{"compound": "Nb4B2SnTe", "space_group": "P-6m2", "system": "-1.2% uniaxial strain along [11-20]", "method": "r²SCAN", "avg. transverse strain ε_T [%]": 0.337}
{"compound": "Rb₂Pd₃Se₄ (rubidium palladium selenide)", "space_group": "Fmmm", "method": "HISS", "electron effective mass [m_e]": 0.63}
{"compound": "magnesium telluride", "space_group": "F4̄3m", "system": "(001) plane strained biaxially by -0.8%", "measured": "unstrained MgTe (F-43m): band gap 3.5 eV (quoted in the Experimental column of Table 1)", "method": "HSE06", "calculated E_g (direct) [eV]": 3.270}
{"compound": "Ni-Ga-Al compound Ni₂GaAl", "space_group": "P6₃/mmc", "method": "r²SCAN", "electrical resistivity at 300 K [μΩ·cm]": 6.9}
{"compound": "Cs₄Li₄PoTe₃", "space_group": "I4mm", "method": "PET-MAD-S 1.6 (machine-learned potential)", "average volume per atom [Å^3/atom]": 35.7}
{"compound": "RbBiSeTe", "space_group": "R3m", "system": "with the lattice vectors of RbBiSTe", "method": "r²SCAN", "average nearest-neighbor distance [Å]": 3.104, "mean distance between the selenium site and the 3 closest atoms [Å]": 2.979}
{"compound": "Ag-Al compound AgAl₃", "space_group": "Pmmm", "method": "LDA", "electronic density of states near the Fermi level (within about 0.2 eV) [states/eV per atom]": 0.321}
{"compound": "W-Ru-Al compound WRu₃Al₂", "space_group": "P4/mmm", "system": "(100) plane strained biaxially by -2%", "method": "r2SCAN+SOC", "calculated band gap [eV]": 0.00}
{"compound": "B20 MnSi", "space_group": "P213", "system": "+2.25% biaxial strain in the (001) plane", "measured": "unstrained MnSi (P213): highest zone-centre phonon 447 cm⁻¹ (single crystal, 288 K, Raman scattering)", "method": "PET-OMat-S (machine-learned potential)", "remark": "without LO-TO splitting", "ω_max(Γ) [cm⁻¹]": 437}
{"compound": "stannite-type CZGS", "method": "HSE06", "average volume per atom [Å^3/atom]": 18.9}
{"compound": "NiPtF₆ (nickel platinum fluoride)", "space_group": "R3̄", "system": "(101̄0) plane strained biaxially by -1.5%", "measured": "unstrained NiPtF6 (LiSbF6 type, R-3): saturation moment per atom 0.136 μB (4.2 K, magnetization vs 1/H)", "method": "PBEsol+U", "net magnetization [μ_B/atom]": 0.25}
{"compound": "cesium tin tribromide", "space_group": "I4/mcm", "system": "with the lattice vectors of CsPbBr₃", "method": "HISS", "calculated band gap [eV]": 1.38}
{"compound": "BeCd3S4", "space_group": "I-42m", "method": "DSH", "calculated E_g (direct) [eV]": 3.181}
{"compound": "Ir-Zn-Ga compound Ir₃ZnGa₂", "space_group": "P4/mmm", "method": "HSE06", "ΔH_f [eV/atom]": -0.55}
{"compound": "Si₄Ge₃Sn", "space_group": "Cm", "method": "v2-sregTM", "electronic density of states near the Fermi level (within about 0.2 eV) [states/eV per atom]": 0.022}
{"compound": "Ti-Ta-W compound Ti₂TaW₅", "space_group": "C2/m", "system": "+4.5% (001) biaxial strain, out-of-plane dimension fixed", "method": "PBEsol", "electronic density of states near the Fermi level (within about 0.2 eV) [states/eV per atom]": 0.944, "E_strained − E_unstrained [meV atom⁻¹]": 94.27, "half-trace of the in-plane stress tensor (compression negative) [GPa]": 19.38}
{"compound": "Ba₂AgN (barium silver nitride)", "space_group": "R3m", "method": "PET-OMat-S (machine-learned potential)", "C44 [GPa]": 14.68, "Voigt-Reuss-Hill Poisson ratio ν_VRH": 0.312, "longitudinal sound velocity v_l (polycrystalline) [km s⁻¹]": 2.897, "shear sound speed (polycrystalline) [km s⁻¹]": 1.513, "Debye characteristic temperature from elastic data [K]": 161.7}
{"compound": "Al₃P₂As", "space_group": "P3m1", "method": "r2SCANh", "calculated E_g (direct) [eV]": 3.434}
{"compound": "BaSrCuAs₂ (barium strontium copper arsenide)", "space_group": "Cmc2₁", "method": "PBEsol", "remark": "without LO-TO splitting", "ω_max(Γ) [cm⁻¹]": 201}
{"compound": "Sr₄Cl₃FAt₄", "space_group": "I4̄2m", "method": "HSE06+D3", "remark": "without LO-TO splitting", "ω_max(Γ) [cm⁻¹]": 229}
{"compound": "In2GaAl2P5", "space_group": "I-4m2", "method": "r2SCAN+D3(BJ)", "harmonic mean of the directional hole effective masses [m_e]": 0.278}
{"compound": "W-Pt-Al compound WPt₂Al", "space_group": "P4/mmm", "method": "AM05", "electronic density of states near the Fermi level (within about 0.2 eV) [states/eV per atom]": 0.660, "mean Fermi velocity ⟨v_F⟩ [10⁵ m/s]": 4.359}
{"compound": "Ir3In2Al", "space_group": "P4/mmm", "system": "+3.6% biaxial strain in the (001) plane, other dimensions held", "method": "r²SCAN", "average nearest-neighbor distance [Å]": 2.756, "d_min(Al–first shell) [Å]": 2.659, "first-shell Al bond distance (max.) [Å]": 2.659}
{"compound": "CaMnSiCO₆", "space_group": "R3", "method": "HLE17", "remark": "doubtful", "electron effective mass [m_e]": 0.85}